Calculated properties

Sr-Ga compound Sr₃Ga (P4/mmm, No. 123) by hybrid DFT (HSE06) → atomic volume 42 Å³ per atom
Cd2Al3GaTe8 (C2) by DFT-PBEsol → heat of formation -0.4 eV atom⁻¹
NbCr3C4 (Pm-3m), -3% biaxial strain in the (001) plane, other dimensions held by DFT-PBEsol → energy relative to the unstrained structure 36.19 meV atom⁻¹, average in-plane normal stress (+ tensile, − compressive) -24.33 GPa
UCoP2 (P4/nmm), +1% uniaxial strain along [001] by DFT (r2SCAN) → density of states within about 0.2 eV of the Fermi energy 0.690 states/eV per atom, spin polarization near the Fermi level 66.05 %, maximum local spin moment 2.066 μ_B
L12 PtNi₃ (Pm3̄m, No. 221) by optPBE-vdW → atomic volume 12 Å³ per atom
barium zinc germanide Ba₃Zn₄Ge₂ (C2/m, No. 12) by DFT (r2SCAN) → atomic volume 28 Å³ per atom
orthorhombic lanthanum tantalate, shear strain of +1.5% between the [001] and [100] directions by DFT-PBEsol (remark: doubtful) → directionally averaged hole effective mass (harmonic mean) 2.330 m₀
GST124 (R3m, No. 160) by r2SCAN+rVV10 → atomic volume 32 Å³ per atom
Sn₄SO₇ (R3, No. 146), shear strain of +4.5% between the [0001] and [11̄00] directions by hybrid DFT (HSE06) → ⟨dNN⟩ 2.102 Å, smallest first-neighbour distance of sulfur 2.380 Å, longest S–X distance (X = first-shell neighbor) 2.385 Å
trimethylamine borane (R3m, No. 160) by PET-OMAD-S+D3(BJ) (machine-learned potential) → atomic volume 7 Å³ per atom [measured: volume 8.25 Å³/atom (150 K, diffraction)]
Ni-Cu-Sn compound Ni₂CuSn₄ (R3̄m, No. 166) by hybrid DFT (HSE06) → atomic volume 19 Å³ per atom
Y-Ni-Ga compound Y₂Ni₂Ga₃ (C2/m, No. 12), shear strain of +4.5% between the [010] and [001] directions by DFT-PBEsol → density of states within about 0.2 eV of the Fermi energy 0.701 states/eV per atom, energy relative to the unstrained structure 8.113 meV atom⁻¹, shear stress 3.420 GPa
Rb-K-Mg-Bi compound Rb₂K₂MgBi₂ (R3̄m, No. 166), at the lattice parameters of Rb₂K₂CdBi₂ by SCAN → directionally averaged hole effective mass (harmonic mean) 1.377 m₀
MoGe2 (P6222), +1.5% biaxial strain in the (0001) plane, other dimensions held by DFT (r2SCAN) → computed Eg 0.0 eV [measured: unstrained MoGe2 (phase not stated): band gap 0 eV (metallic, no gap)]
Co-Ni-Fe compound CoNiFe₆ (Cmmm, No. 65), shear strain of +2.25% between the [010] and [100] directions by PET-OMat-S (machine-learned potential) → energy relative to the unstrained structure 2.106 meV atom⁻¹, shear stress 2.599 GPa
iron nickel silicide FeNiSi (P6₃/mmc, No. 194) by DFT-PBEsol (remark: without LO-TO splitting) → top zone-centre optical mode 400 cm⁻¹
Fe-Ni compound Fe₁₃Ni (Amm2, No. 38), +1.5% (100) biaxial strain by DFT (r2SCAN) (remark: doubtful: it relaxed to a cell whose proportions differ from the given one's by over 8%) → density of states within about 0.4 eV of the Fermi energy 0.773 states/eV per atom, spin polarization near the Fermi level -65.69 %, maximum local spin moment 2.949 μ_B, energy relative to the unstrained structure 6.211 meV atom⁻¹, average in-plane normal stress (+ tensile, − compressive) 5.377 GPa
lutetium yttrium oxide LuYO₄ (Cm, No. 8) by MACE-MPA-0 (machine-learned potential) → heat of formation -3.2 eV atom⁻¹
yttrium copper silicide YCuSi (P6₃/mmc, No. 194) by PET-OMat-S (machine-learned potential) → bulk modulus 95 GPa
Ag₅CuO₂Te (P4/mmm, No. 123) by DFT-PBEsol → heat of formation 0.0 eV atom⁻¹
Mg₃SnSe₂Te₂ (R3m, No. 160), (112̄0) in-plane biaxial strain of +2.4%, no out-of-plane cell relaxation by PET-MAD-S 1.6 (machine-learned potential) → energy relative to the unstrained structure 10.23 meV atom⁻¹, average in-plane normal stress (+ tensile, − compressive) 2.501 GPa
Ta-Ni-Pt compound Ta₈Ni₃Pt (I4/m, No. 87) by hybrid DFT (HSE06) → density of states within about 0.4 eV of the Fermi energy 0.634 states/eV per atom
zinc diphosphate (P2₁/c, No. 14) by DFT-PBEsol → bulk modulus 118 GPa
nickel manganese sulfide NiMn₂S₄ (C2/m, No. 12) by TASK (remark: not the ground state; doubtful) → magnetic moment 0.8 μ_B/atom